DFT-LDA run on PbBr2 (Cmce), sheet, 3 layers finished: calculated E_gap = 2.34 eV; vs measured: bulk PbBr2 (Pnma): optical gap 3.97 eV (8 K, polarized reflectance)
PBE0@PBE run on SbAsI6 (R3), sheet, 1 layer finished: calculated E_gap = 3.37 eV